{"formula": "Zr2Si (dizirconium silicide)", "sg": "I4/mcm", "case": "(001) in-plane biaxial strain of +1.6%", "xc": "PBEsol", "remark": "without LO-TO splitting", "top zone-centre optical mode [1/cm]": 328}
{"formula": "AgInTe2 (silver indium telluride)", "sg": "I-42m", "case": "(110) in-plane biaxial strain of +1%", "xc": "GW (G0W0 from r2SCAN)", "calculated direct band gap [eV]": 1.836, "observed": "unstrained AgInTe2 (I-42d): smallest direct gap = 1.12 eV (300 K, absorption)"}
{"formula": "hexagonal germanium dioxide", "case": "+1.6% axial strain along [1-100] at fixed cross-section", "xc": "r2SCAN", "strain energy per atom [meV per atom]": 0.669, "uniaxial stress (tension positive) [GPa]": 0.977}
{"formula": "KS8", "sg": "I-4m2", "xc": "PBEsol", "enthalpy of formation [eV/atom]": -0.14}
{"formula": "Ag (silver)", "sg": "Fm-3m", "xc": "PET-OMAD-S (machine-learned potential)", "V/N [Å³ per atom]": 16.6, "observed": "volume = 17.05 Å³/atom (293 K, diffraction)"}
{"formula": "MoTaW2", "sg": "Fm-3m", "case": "lattice fixed to that of TaNbW2", "xc": "PBEsol+DMFT", "largest screened d-shell local moment in the paramagnetic phase [μ_B]": 0.089, "maximum equal-time d-shell moment [μ_B]": 1.737, "quasiparticle mass enhancement": 1.022}
{"formula": "O6PbSnY2", "sg": "R-3", "xc": "PBEsol", "remark": "doubtful", "κ_ph ∥ c at room temperature [W/m·K]": 3.253}
{"formula": "AcCs2LaS4", "sg": "P2/m", "xc": "TM", "V/N [Å³ per atom]": 33.2}
{"formula": "Co4TaW", "sg": "Cmmm", "case": "lattice fixed to that of TaWMo4", "xc": "PBEsol", "mean nearest-neighbour distance [Å]": 2.611, "mean distance between the cobalt site and the 8 closest atoms [Å]": 2.772}
{"formula": "B1 aluminum nitride", "case": "-1.5% equibiaxial strain in (111), other strain components zero", "xc": "r2SCAN", "strain energy per atom [meV per atom]": 9.663, "avg. in-plane stress (+ = tension) [GPa]": -12.57}
{"formula": "Pb3S3SeSn", "sg": "Cm", "xc": "HISS", "remark": "doubtful: the cells may differ in a second way, such as a distortion that only some of them made, so their differences needn't come from the stated change", "CBM effective mass [m0]": 0.19}
{"formula": "CSi6Sn", "sg": "P-42m", "case": "(001) in-plane biaxial strain of -1.2%", "xc": "HSE06", "remark": "doubtful: so small a gap may close between the k-points", "calculated energy band gap [eV]": 0.06}
{"formula": "SrCaNBr", "sg": "P-3m1", "xc": "rev-vdW-DF2", "directional harmonic mean hole mass ⟨1/m_h*⟩⁻¹ [m0]": 3.978}
{"formula": "AlNbO4 (aluminum niobate)", "sg": "I41md", "xc": "WC", "CBM effective mass [m0]": 1.60}
{"formula": "IrLiSe2", "sg": "R-3m", "case": "(11-20) in-plane biaxial strain of -3%", "xc": "PET-OMAD-S (machine-learned potential)", "V/N [Å³ per atom]": 17.2}
{"formula": "4H-SnS2", "sg": "P63mc", "case": "+1.5% biaxial strain in the (0001) plane", "xc": "HSE06+D3(BJ)", "calculated energy band gap [eV]": 2.02, "observed": "unstrained SnS2 (4-layer polytype, P63mc): band gap = 2.22 eV (optical absorption)"}